{"compound": "L12 Pd₃Ti", "system": "+1.6% uniaxial deformation along [001], cell otherwise fixed", "method": "DFT (PBEsol)", "resistivity from phonons at 300 K (in the basal plane) [μΩ cm]": 13.18, "resistivity from phonons at 300 K (along c) [μΩ cm]": 12.11, "electron-phonon coupling constant λ": 0.071, "electrons' mean free path at 300 K [nm]": 40.98}
{"compound": "half-Heusler ScNiSb", "space_group": "F-43m", "system": "at 5 GPa", "method": "LDA (VWN)", "remark": "doubtful: the gap is so narrow that the bands may be inverted", "hole mass (harmonic mean over directions) [m_e]": 0.368}
{"compound": "trigonal Mg₃Sb₂", "method": "DFT (PBEsol)", "remark": "without LO-TO splitting", "top optical phonon [cm⁻¹]": 246}
{"compound": "ScInGaN3", "space_group": "P3m1", "method": "DFT (PBEsol)", "volume [Å³ per atom]": 11}
{"compound": "InAuAgSb", "space_group": "P3m1", "method": "DFT (PBEsol)", "resistivity times mean free path, ρλ (in the basal plane) [10⁻¹⁶ Ω m²]": 11.50, "resistivity times mean free path, ρλ (along c) [10⁻¹⁶ Ω m²]": 16.38}
{"compound": "TlCl", "space_group": "#225", "method": "WC", "hole mass (harmonic mean over directions) [m_e]": 0.381, "experiment": "TlCl (CsCl structure, Pm-3m): hole mass 0.98 m_e (along perpendicular, polaron mass, X point)"}
{"compound": "wurtzite AlN", "space_group": "#186", "system": "20 GPa", "method": "PET-OMAD-S (machine-learned potential)", "elastic constant C44 [GPa]": 102.5, "Poisson's ratio (Hill average)": 0.319, "longitudinal speed of sound in a polycrystal [km/s]": 10.91, "transverse speed of sound in a polycrystal [km/s]": 5.630, "elastic Debye temperature [K]": 882.9, "experiment": "AlN (P63mc) at ambient pressure: longitudinal speed of sound 11 km/s, Debye temperature 966 K (single crystal, from elastic constants, average of measured single-crystal elastic constants); AlN (hexagonal, P63mc) at ambient pressure: Poisson's ratio 0.25 (ceramic); AlN (wurtzite, P63mc) at ambient pressure: C44 125 GPa (298 K), transverse speed of sound 6333 m/s"}
{"compound": "fluorite-type LaH2", "space_group": "Fm-3m", "method": "DFT (PBE)", "lowest optical phonon at the zone centre (negative if imaginary) [cm⁻¹]": 800.2}
{"compound": "rock-salt TlBr", "method": "GW (G0W0@PBE)", "theoretical smallest direct gap [eV]": 3.087, "experiment": "TlBr (Pm-3m): smallest direct gap 3.05 eV (optical)"}
{"compound": "B2 FeTi", "system": "in the TiRe lattice", "method": "DFT (PBEsol)", "net moment [μB per atom]": 0.0}
{"compound": "Nb", "space_group": "#229", "method": "PET-OMAD-S (machine-learned potential)", "volume [Å³ per atom]": 18, "experiment": "volume 17.98 Å³/atom (diffraction)"}
{"compound": "GaCaC", "space_group": "#129", "method": "r2SCAN+D3(BJ)", "density of states within about 0.2 eV of the Fermi level [states/eV per atom]": 0.754}
{"compound": "wurtzite SiGe", "space_group": "P63mc", "system": "-2.4% biaxial strain in the (0001) plane, other dimensions held", "method": "r2SCAN meta-GGA", "mean electron mass [electron masses]": 0.26}
{"compound": "Y2PS", "space_group": "P4/mmm", "method": "DFT (PBEsol)", "density [g/cm³]": 4.727, "mean distance to the nearest neighbour [Å]": 2.762, "mean distance from S to its 6 nearest neighbours [Å]": 2.766, "mean distance from P to its 6 nearest neighbours [Å]": 2.766}
{"compound": "MgGeS₃", "space_group": "#148", "method": "DFT-LDA", "volume [Å³ per atom]": 18}
{"compound": "FeVSb", "space_group": "#216", "system": "8 GPa", "method": "DFT (PBEsol)", "remark": "without LO-TO splitting", "top optical phonon [cm⁻¹]": 305}
{"compound": "MoNbSiC", "space_group": "#187", "system": "in the NbMoAlC lattice", "method": "DFT (PBEsol)", "density of states within about 0.2 eV of the Fermi level [states/eV per atom]": 0.733}
{"compound": "hexagonal Li₃P", "space_group": "#194", "system": "(112̄0) in-plane biaxial strain of +1%", "method": "DFT (PBEsol)", "mean electron mass [electron masses]": 0.29}
{"compound": "bcc Li", "method": "DFT (PBEsol)", "bulk modulus [GPa]": 14, "experiment": "bulk modulus 11.6 GPa (bcc, 298 K)"}
{"compound": "fluorite-type ScH₂", "method": "r2SCAN meta-GGA", "electron-phonon coupling constant λ": 0.317, "electrons' mean free path at 300 K [nm]": 8.629}
{"compound": "PtRb₂C₂", "space_group": "#164", "system": "(0001) in-plane biaxial strain of +3%", "method": "GW (G0W0@PBE)", "theoretical band gap [eV]": 1.3}
{"compound": "alpha-Ta2C", "space_group": "P-3m1", "system": "at 6 GPa", "method": "DFT (PBEsol)", "resistivity at 300 K [μΩ cm]": 14, "experiment": "Ta2C (P-3m1) at ambient pressure: resistivity 49 μΩ cm (293 K)"}
{"compound": "fluorite CdF2", "space_group": "Fm-3m", "method": "DFT (PBEsol)", "remark": "doubtful", "mean Grüneisen parameter at 300 K": 2.029, "experiment": "Grüneisen parameter 2.45"}
{"compound": "Li₂MgO₂", "space_group": "#164", "method": "PBE+D4", "static permittivity": 9}